When CsNa2SbS4 in I-42m is calculated with r2SCAN+SOC, the V/N is 30 Å3/atom.
We ran optB88-vdW on orthorhombic IrSi2 in Pnnm and found that its V/N is 16 Å3/atom.
When cubic double perovskite strontium aluminum niobate (biaxial ε_∥ = +1%, (111) plane) is calculated with r2SCAN, the V/N is 12 Å3/atom.
We ran HISS+SOC on tetragonal AuGe3Sr in I4mm (in the unit cell of SrAuSn3) and found that its calculated band gap is 0.0 eV.
We ran LDA on rhombohedral MoN3V2 in R32 (in the unit cell of Ta2MoN3) and found that its electronic density of states near the Fermi level (within about 0.2 eV) is 0.528 states/eV per atom.
We ran PET-OMAD-S (machine-learned potential) on BaMgSbF in P4/nmm and found that its B_0 is 39 GPa.
We ran AM05 on LaSeF in R-3m (on the lattice of LaSF) and found that its calculated band gap is 2.4 eV. As measured, unstrained LaSeF (P4/nmm) has a band gap of 2.3 eV (powder, diffuse reflectance).
We ran rVV10 on Sr3Ga3Ge2SbO14 in P321 and found that its calculated lowest direct band-gap energy E_dir is 3.224 eV.
When B2 AlPd (biaxial ε_∥ = -1.2%, (001) plane) is calculated with r2SCAN (remark: doubtful: the k-mesh, or the interpolation on it, may be too coarse), the strain energy E_s is 0.673 meV per atom and the average in-plane stress (tensile positive) is -1.250 GPa.
We ran MS2 on rhombohedral NiSn2 in R-3m (in the unit cell of AuSn2) (remark: doubtful) and found that its Fermi-surface average of v_F is 7.355 10⁵ m/s.
When Ca2La2O2S3 in C2/m is calculated with MACE-MPA-0 (machine-learned potential), the V/N is 23 Å3/atom.
We ran r2SCAN on Mg2NiO3 in Immm and found that its total magnetic moment per atom is 0.0 Bohr magnetons per atom.